[r²SCAN, with independent particles] ScTiRuIr (F-43m): Im(ñ) of the film at 365 nm = 3.16, real part of the film's complex refractive index at 365 nm = 3.60
[Boltzmann equation in r²SCAN] spinel ZnCo2O4, temperature: 300: directionally averaged lattice thermal conductivity κ_L at 300 K from the r2SCAN phonon BTE = 57.73 W/mK, lattice contribution to the thermal conductivity along the least conducting axis at 300 K, calculated by solving the BTE with the r²SCAN functional = 57.73 W/mK, r2SCAN Boltzmann-transport lattice thermal conductivity anisotropy (highest/lowest direction) at 300 K = 1.00, r2SCAN BTE mode-averaged phonon linewidth normalized by frequency at 300 K = 0.32 %, wave-like tunneling fraction of the lattice thermal conductivity at 300 K from the Boltzmann transport equation with r2SCAN = 1.18 %
[PBEsol] fluorite-type CuAl2: volume per atom = 15.7 Å3/atom [experimental value: CuAl2 (I4/mcm): volume 14.96 Å³/atom (diffraction)]
[r²SCAN, harmonic] orthorhombic Co2P: r2SCAN-calculated lowest optical vibrational frequency at Γ (minus sign for imaginary modes) = 113 cm⁻¹, frequency of the top phonon branch at Γ at the r2SCAN level, ignoring LO-TO splitting = 475 cm⁻¹, softest cell-doubling zone-boundary phonon in r2SCAN (imaginary frequencies given as negative) = 73 cm⁻¹, largest imaginary phonon frequency (r2SCAN, given as negative, 0 if none) = 0 cm⁻¹, maximum phonon energy ħω_max (r²SCAN) = 489 cm⁻¹, ⟨ω_ph⟩ (r2SCAN) = 263 cm⁻¹
[r²SCAN+rVV10, quasi-harmonic to first order] Rb2Ba2Mg7Ga4F24 (P-3m1): thermal pressure coefficient αK_T at 300 K calculated with r²SCAN = 1.31 MPa/K, average Grüneisen parameter at 300 K (r2SCAN) = 0.52
[r²SCAN, without spin-orbit coupling, over all directions] Na4TeO5 (P-1): electron band mass = 0.48 m₀
[isotropic Eliashberg theory in r²SCAN] NbTcN (P4/nmm), spin-orbit: if heavy: superconducting transition temperature from isotropic Eliashberg theory = 5.0 K
[r²SCAN+rVV10] Li6Cu2ZnGe3 (Imm2): absolute reflectance anisotropy between polarizations at 633 nm = 6 points, a* minus b* in the CIE L*a*b* colour space = 58
[r²SCAN+rVV10] BaPdAs2O7 (C2/m): volume per atom = 15.6 Å3/atom
[r²SCAN] AlSbO4 (I4_1md), temperature: 300: largest eigenvalue of κ_lat (r2SCAN, phonon BTE, T = 300 K) = 31.66 W/mK, mean κ_lat at 300 K with no phonon–isotope scattering (r2SCAN phonon BTE) = 29.72 W/mK, Γ_4ph/Γ_total of heat-carrying phonons at 300 K (r2SCAN, BTE) = 2.0 %, κ-weighted median phonon MFP (r2SCAN, BTE, 300 K) = 84.6 nm, r2SCAN-BTE κ_l ∥ a at 300 K = 28.42 W/mK, κ_ph(300 K) parallel to b from the Peierls–Boltzmann equation at the r²SCAN level = 28.42 W/mK
[r²SCAN] Sr2InSbO6 (P21/c), (010) surface: surface energy σ = 1.40 J m⁻²
[PBEsol] LiScRhSb (F-43m): elastic shear modulus = 62 GPa, E = 159 GPa